| formula | symmetry | system | observed | theory | remark | result |
|---|---|---|---|---|---|---|
| Bi$_2$Sb$_2$S$_3$Te$_3$ | Pm | ultrathin sheet, thickness of 2 layers | - | PBEsol+D3(BJ) | - | m$_e$* 0.12 m0 |
| Bi2Si3O9 | P63/m | - | - | DFT-LDA | doubtful: it includes the strain energy of another functional's geometry | E$_f$ -2.6 eV/atom |
| NbTaTi$_2$N$_4$(100) surface | I4/mmm | 10.8 Å thick layer | - | r2SCAN meta-GGA | - | surface energy γ 1.3 J/m^2 |
| VTlK$_2$Se$_4$ | I-42m | - | - | DFT-LDA | - | calculated VBM–CBM gap 1.1 eV |
| AgNiCo$_2$ | P4/mmm | Zn on the Ni site ($\mathrm{Zn_{Ni}}$), 1 in every 8 substituted | - | r2SCAN meta-GGA | doubtful | total magnetic moment per cell 35.51 μ_B |
| Ni$_2$HfTe$_3$(001) surface | C2/m | 14.2 Å thick layer | - | PET-OMat-S (machine-learned potential) | - | surface energy γ 0.3 J/m^2 |
| In$_9$Mg$_2$Sr$_3$ | C2/m | Ag on the In site ($\mathrm{Ag_{In}}$) (8-fold site), 1 in every 18 substituted | - | HSE06 hybrid DFT | - | density of states within about 0.4 eV of the Fermi energy 0.296 states/eV per atom |
| MnBi$_2$ZnO$_6$ | R3 | neutral Bi monovacancy ($\mathrm{V_{Bi}}$) (site 2 of 2), 30-site supercell | - | HSE06 hybrid DFT | - | mean outward relaxation of the nearest neighbours around the defect 0.109 Å; largest displacement of a host atom 0.450 Å |
| In2NP | P3m1 | S substituting for N (site 1 of 3), 1 in 9 | - | PET-OMat-S+D3(BJ) (machine-learned potential) | - | ΔE$_{sub}$ -1.9 eV |
| Sn$_3$Ge$_7$Si$_6$ | Cm | neutral antisite Ge on the Si sublattice ($\mathrm{Ge_{Si}}$) (site 6 of 6), 48-site supercell | - | HSE06 hybrid DFT | - | calculated E$_{gap}$ (HOMO-LUMO) 0.083 eV |
| Y3ScO6 | R-3 | As substituting for Sc (site 1 of 2), 1 in 4 | - | DD-r2SCANH | - | calculated largest energy gap near the Fermi level 5.087 eV; calculated E$_{gap}$ (HOMO-LUMO) 5.087 eV |
| Cu$_2$CaSrP$_2$(11-20) surface | P-3m1 | 8.0 Å thick layer | - | DFT (PBEsol) | - | conduction band minimum below the vacuum level 2.7 eV |
| Pt$_8$Mn | I4/mmm | neutral antisite Mn on the Pt sublattice ($\mathrm{Mn_{Pt}}$) (next to 2 Mn and 10 Pt), 27-site supercell, μ_Pt at the Pt-rich limit | - | DFT (PBEsol) | - | defect formation enthalpy ΔH$_f$ 0.5 eV |
| InAg$_2$Mg(110) surface | Fm-3m | 4.7 Å thick layer | - | r2SCAN meta-GGA | - | work function Φ 4.1 eV |
| Sc6AlN7 | R-3m | C substituting for N (site 1 of 4), 14.3% C | - | HSE06 hybrid DFT | - | calculated E$_{gap}$ (HOMO-LUMO) 0.000 eV |
| FeNb$_2$(100) surface | I4/mmm | 7.8 Å thick layer | - | HSE06 hybrid DFT | - | work function Φ 3.8 eV |
| Be$_2$LiNaAs$_2$(11-20) surface | P-3m1 | 9.5 Å thick layer | - | TASK | - | conduction band minimum below the vacuum level 2.3 eV |
| Cu$_4$PtNb | F-43m | Zn on the Cu site ($\mathrm{Zn_{Cu}}$), 1 in every 16 substituted | - | mBEEF | doubtful: it includes the strain energy of another functional's geometry | ΔE$_{sub}$ -0.2 eV |
| Sc$_4$Te$_4$Se(110) surface | C2/m | 11.3 Å thick layer | - | r2SCAN meta-GGA | - | surface energy γ 1.0 J/m^2 |
| scheelite-type ScVO4 | I41/a | neutral O vacancy, 24-atom cell | undoped ScVO4 (I41/amd): optical gap = 3.49 eV (77 K, lowest band of the luminescence excitation spectrum) | PBEsol0 | doubtful | calculated largest energy gap near the Fermi level 3.161 eV |
| Ti2ZnN | P63/mmc | Ni substituting for Zn, 1 in 8 | - | r2SCAN meta-GGA | - | ΔE$_{sub}$ 0.6 eV |
| Y3Fe4Ga4 | I-43m | - | - | DFT-LDA | - | density of states within about 0.4 eV of the Fermi energy 1.031 states/eV per atom; spin polarization ratio near the Fermi energy -14.95 %; maximum local spin moment 0.659 μ_B |
| Pd$_2$PuSi$_2$ | I4/mmm | - | - | OFR2 | not the ground state; doubtful: it includes the strain energy of another functional's geometry | E$_f$ -0.8 eV/atom |
| AuZr$_2$Ge$_2$(100) surface | P4/mbm | 13.6 Å thick layer | - | DFT (PBEsol) | - | work function Φ 3.6 eV |